Ti2Zr2MoC5 (space group R3m), neutral Ti antisite on the Zr site (site 1 of 2), 40-atom supercell
functional: DFT-PBEsol
density of states within about 0.4 eV of the Fermi level: 0.266 states/eV per atom

CuAl2Se4 (space group I-42m), (101) surface, 9.5 Å film
functional: r2SCAN+SOC
remark: doubtful: it includes the strain energy of another functional's geometry
surface energy: 0.63 J/m2

Rb2LiAlH6 (110) (space group Fm-3m), slab thickness = 11.3 Å
functional: DFT (LDA)
ionization energy: 4.21 eV

Sc2PtPdGa4 (space group Amm2), (010) surface, 8.4 Å film
functional: DFT-HSE06
computed band gap: 0.00 eV

Ba2PbB6O12 (space group R-3), Sr substituting for Ba, 1 in 4
functional: r2SCAN+rVV10
substitution energy: 0.13 eV

VMo3Ru12 (space group Imm2)
functional: DFT-PBEsol
density: 11.79 g/cm³
mean distance to the nearest neighbour: 2.646 Å
lattice constant a: 5.424 Å
lattice constant b: 8.586 Å
lattice constant c: 9.380 Å
mean distance from V to its 12 nearest neighbours: 2.671 Å

ScTiIrNi (space group F-43m), (110) surface, 6.6 Å film
functional: PBEsol+DMFT
largest lasting moment of a d shell in the paramagnet: 0.281 μB
largest instantaneous moment of a d shell: 1.641 μB
mass enhancement of the quasiparticles: 1.196

Ti5Ru4Zn (space group P4/mmm), neutral Zn antisite on the Ti site (site 3 of 3), 40-atom supercell
functional: DFT-r2SCAN
mean outward shift of the defect site's first shell of neighbours: -0.018 Å
largest shift of a host atom: 0.088 Å

In5GaP6 (space group P1)
functional: DFT-PBEsol
computed widest gap near the Fermi level: 0.701 eV
computed gap between filled and empty levels: 0.701 eV

CoPt2Ni4 (space group C2/m), (100) surface, 8.4 Å film
functional: HISS
remark: doubtful: it includes the strain energy of another functional's geometry
surface energy: 1.60 J/m2

ordered Sn0.5Ge0.25Si0.25 (010) (space group P21/m), H-terminated 4.3 Å slab
functional: vdW-DF2
ionization energy: 5.29 eV

Zr2NiS4 (space group Cm)
functional: WC
computed gap between filled and empty levels: 0.000 eV

ordered Mn8Si0.5Ge0.5 (space group C2/m)
functional: SevenNet-l3i5 (machine-learned potential)
transverse speed of sound in a polycrystal: 2.823 km/s
elastic Debye temperature: 423.8 K

Ti3Ta4NbC4 (space group P3m1), Hf substituting for Nb, 1 in 4
functional: DFT-r2SCAN
substitution energy: -0.03 eV

Rb2AgCoCl6 (space group Fm-3m), neutral Ag-site vacancy, 40-atom supercell
functional: DFT-HSE06
remark: doubtful: the run may have ended in a false, metastable or unconverged electronic or spin state
computed gap between filled and empty levels: 0.000 eV
net spin moment of the cell: 11 μB
largest spin moment on one atom: 3.013 μB

Pb3SSeTe (100) (space group C2/m), slab thickness = 19.5 Å
functional: MS-B86bl
electron affinity: 3.75 eV

MnB2 (space group P6/mmm), Ga substitutional on B, 1/16 substitution
functional: DFT-HSE06
density of states within about 0.4 eV of the Fermi level: 0.073 states/eV per atom
net spin moment of the cell: 0.000 μB
largest spin moment on one atom: 3.280 μB

CsLiMnTe2 (space group I-4m2), neutral Mn interstitial, 45-atom cell, chemical potentials of the pure elements
functional: DFT-r2SCAN
remark: not the ground state
formation energy: 2.20 eV

Li4Bi4Se3S (space group Cm)
functional: DFT-r2SCAN
volume: 26.7 Å³/atom

VIr8Ni2 (space group C2/m), (100) surface, 13.0 Å film
functional: DFT-HSE06
computed band gap: 0.00 eV

Ge5SSe3Te (space group R3m)
functional: PET-OMat-S (machine-learned potential)
bulk modulus: 34 GPa

ordered Cs0.2Rb0.8Br (110) (space group I4/mmm), slab thickness = 13.9 Å
functional: DFT-HSE06
ionization energy: 6.49 eV

SrAu10Al2 (space group P-1), Pd substitutional on Au (next to 2 Al, 7 Au and 1 Sr), 1/20 substitution
functional: DFT-PBEsol
substitution energy: -0.39 eV

Ag3PSe4 (space group Pmn21), Bi substitutional on P, 1/4 substitution
functional: DFT-PBEsol
substitution energy: 0.59 eV

YCuSi (space group P63/mmc), La substituting for Y, 1 in 8
functional: PET-OMAD-S (machine-learned potential)
substitution energy: 0.49 eV

MnPt2Al4 (space group R-3m)
functional: MACE-MPA-0 (machine-learned potential)
elastic constant C44: 59.67 GPa
Poisson's ratio (Hill average): 0.292
longitudinal speed of sound in a polycrystal: 5.152 km/s
transverse speed of sound in a polycrystal: 2.793 km/s
elastic Debye temperature: 373.1 K

Ca2MgPt4Al3 (space group P-4m2)
functional: r2SCAN+D3(BJ)-ATM+SOC
density of states within about 0.4 eV of the Fermi level: 0.387 states/eV per atom

YbBi2O4Cl (space group P4/mmm)
functional: DFT-r2SCAN
lattice constant a: 3.861 Å
lattice constant c: 8.898 Å
expt.: a = 3.82, c = 8.817 Å (tetragonal P4/mmm, 30 K, time-of-flight neutron powder diffraction)

La4YAl3O12 (space group P-1)
functional: DFT-r2SCAN
mean distance from Al to its 6 nearest neighbours: 1.935 Å

Ca4BiTe2Br (space group I4/mmm), I substitutional on Te, 1/10 substitution
functional: AM05
remark: doubtful: it includes the strain energy of another functional's geometry
substitution energy: 0.71 eV

W2TiMoTe8 (space group P-6m2), neutral Ti antisite on the W site, 36-atom supercell
functional: r2SCAN+rVV10
mean outward shift of the defect site's first shell of neighbours: 0.022 Å
largest shift of a host atom: 0.036 Å

ZrNb2C3 (010) (space group Immm), slab thickness = 9.0 Å
functional: DFT-HSE06
computed band gap: 0.00 eV